Task: estimate the r2SCAN+rVV10 result for K2OsI6 in #128.
Answer: ΔH_f -0.70 eV atom⁻¹

Task: estimate the r2SCAN+rVV10 result for TiNbCl8 in #5.
Answer: net magnetization 0.00 Bohr magnetons per atom

Task: estimate the r²SCAN result for Ca3Ni9Zn4In2 in #65.
Answer: crystal density 6.76 g/cm³, energy above the convex hull of competing phases 25 meV per atom, energy of cohesion 3.51 eV atom⁻¹ and density of states at the Fermi energy 0.58 per eV per atom

Task: estimate the r2SCAN+U result for Rb3CoF6 in #12 (spin polarization neglected).
Answer: ΔH_f -2.71 eV atom⁻¹

Task: estimate the r2SCAN+U result for Cu3Co3O8 in R-3m.
Answer: theoretical energy band gap 0.00 eV

Task: estimate the r²SCAN result for BaMn(CO3)F2 in #176.
Answer: mean atomic volume 12.8 Å³/atom
When it is measured, the volume is 12.95 Å³/atom (diffraction).

Task: estimate the r²SCAN result for GdPdZn in #189.
Answer: crystal density 9.18 g/cm³, energy above the convex hull of competing phases 8 meV per atom, energy of cohesion 3.91 eV atom⁻¹ and density of states at the Fermi energy 0.63 per eV per atom

Task: estimate the r2SCAN+rVV10 result for TlAlF4 in #123.
Answer: ΔH_f -3.28 eV atom⁻¹